Calculated properties

* CrSi2 in P6422: PBEsol bulk elastic modulus 211 GPa; vs expt.: bulk modulus = 172 GPa (single crystal)
* TaAgGa in #129: PET-MAD-S 1.6 (machine-learned potential) bulk elastic modulus 121 GPa
* BaRhCu2 in #160: PBEsol bulk elastic modulus 69 GPa
* Sr4SnS5 in I4/mmm: PET-OMAD-S (machine-learned potential) bulk elastic modulus 54 GPa
* Ta4Re in R-3m: PBEsol bulk elastic modulus 241 GPa
* HfTeCl2 in #160: rev-vdW-DF2 bulk elastic modulus 72 GPa
* MnSeF in #156: rVV10 bulk elastic modulus 37 GPa
* MnRh2Al3 in #123: PBEsol bulk elastic modulus 186 GPa